At the WC level, H2TaNbO6 (space group R-3) shows a volume of 8.9 Å³ per atom. According to WC, NbSiC2 (space group P3m1) (-1% biaxial strain in the (0001) plane) has a theoretical bandgap of 0.00 eV. According to DFT-PBEsol, SiO2 (space group Fd-3m, No. 227) has a volume of 17.1 Å³ per atom. As measured, it has a volume of 15.04 Å³/atom (diffraction). According to DFT-PBEsol, InAlPSb (space group Pmm2, No. 25) (on the lattice of InGaPSb) has a mean nearest-neighbour distance of 2.517 Å and a ⟨d_NN⟩ (Al site, 4-fold coordination) of 2.531 Å.